When tetragonal BaMgGa2Al (space group #119) is calculated with PET-MAD-S 1.6 (machine-learned potential), the atomic volume is 23.9 Å^3/atom. When Rb2OsO2F4 (space group C2/m) is calculated with r2SCAN+D3(BJ)-ATM, the atomic volume is 16.1 Å^3/atom. When cubic InTaO4 (space group #216) is calculated with MS-PBEl, the atomic volume is 30.0 Å^3/atom. In experiments on InTaO4 (P2/c), the volume is 11.98 Å³/atom (diffraction). When monoclinic Pb2Cd2S3Te (space group #6) (uniaxial strain ε = +4.5% along [010]) is calculated with SevenNet-0 (machine-learned potential), the atomic volume is 32.0 Å^3/atom. When trigonal CdZn5S5Se (space group #156) is calculated with HSEsol, the atomic volume is 20.6 Å^3/atom. We ran DFT (PBEsol) on CuO (space group F-43m) (-2.4% uniaxial strain along [110]) and found that its atomic volume is 11.0 Å^3/atom. In experiments on unstrained CuO (C2/c), the volume is 10.13 Å³/atom (diffraction). We ran PET-OMAD-S (machine-learned potential) on tetragonal Ga2S2Te (space group #109) and found that its atomic volume is 25.1 Å^3/atom. When MgAlGaSnAs4 (space group I-4) (at 1 GPa) is calculated with HISS, the atomic volume is 24.4 Å^3/atom. When Ca2ZnCdSi2 (space group C2/m) is calculated with HSE06 hybrid DFT, the atomic volume is 22.6 Å^3/atom. We ran DFT (PBEsol) on rhombohedral Sr2AlTaO6 (space group #148) and found that its atomic volume is 11.7 Å^3/atom. We ran GAM on trigonal LiOsF6 (space group #149) and found that its atomic volume is 12.8 Å^3/atom. We ran r2SCAN+D3(BJ)+SOC on Cd2STe (space group Pmn21) (at 1 GPa) and found that its atomic volume is 28.8 Å^3/atom. When tetragonal HgGa2Se4 (space group #111) is calculated with HSE06 hybrid DFT, the atomic volume is 26.3 Å^3/atom. We ran rev-vdW-DF2 on Sc2InGaS6 (space group Pm) and found that its atomic volume is 23.5 Å^3/atom. When trigonal SrLaAg2Si2 (space group #164) is calculated with SevenNet-0 (machine-learned potential), the atomic volume is 24.7 Å^3/atom. When tetragonal TiRuAl6 (space group #123) is calculated with HISS, the atomic volume is 14.7 Å^3/atom. We ran DFT (PBEsol) on orthorhombic Mg3WAs3 (space group #63) and found that its atomic volume is 19.6 Å^3/atom. When Pb2Sn2S3Se (space group R3m) is calculated with optB88-vdW, the atomic volume is 28.0 Å^3/atom. We ran DFT-LDA on tetragonal Rb2Mg2AsBi (space group #99) and found that its atomic volume is 30.0 Å^3/atom. We ran r2SCAN+rVV10 on cubic ZrAuGa (space group #216) (uniaxial strain ε = -0.75% along [001]) and found that its atomic volume is 20.3 Å^3/atom. We ran EAM (force field) on hexagonal MoCu2 (space group #191) and found that its atomic volume is 13.9 Å^3/atom. When Pt2B (space group Pnnm) is calculated with MACE-MPA-0 (machine-learned potential), the atomic volume is 13.4 Å^3/atom. When MgNb2O6 (space group Pbcn) is calculated with r2SCAN meta-GGA, the atomic volume is 11.4 Å^3/atom. In the lab, MgNb2O6 (Pbcn) shows a volume of 11.31 Å³/atom (diffraction). When monoclinic HfTe2Se (space group #11) is calculated with r2SCAN+rVV10, the atomic volume is 26.7 Å^3/atom. We ran r2SCANh on rhombohedral Ga3Al2P4Sb (space group #160) and found that its atomic volume is 21.8 Å^3/atom. We ran r2SCAN+D3(BJ)-ATM on tetragonal Cs3TlCl4 (space group #139) and found that its atomic volume is 39.8 Å^3/atom. We ran DFT (PBEsol) on orthorhombic IrRh2Al3 (space group #65) and found that its atomic volume is 13.2 Å^3/atom. When Zr2AuCu (space group I4/mmm) is calculated with HSE12, the atomic volume is 18.6 Å^3/atom. We ran mBEEF on MgZr2O5 (space group Cmcm) and found that its atomic volume is 13.4 Å^3/atom. We ran PET-OMAD-S (machine-learned potential) on Ca2Zn2SiGe (space group P-6m2) and found that its atomic volume is 20.6 Å^3/atom. We ran GFN1-xTB (tight binding) on zinc-blende GaN (space group #216) ((110) in-plane biaxial strain of +2.4%) and found that its atomic volume is 13.3 Å^3/atom. Experimentally, unstrained GaN (P63mc) has a volume of 11.52 Å³/atom (diffraction). We ran mBEEF on Zr2PtPdSi2 (space group P-6m2) (remark: doubtful: it relaxed to a cell whose proportions differ from the given one's by over 8%) and found that its atomic volume is 17.1 Å^3/atom.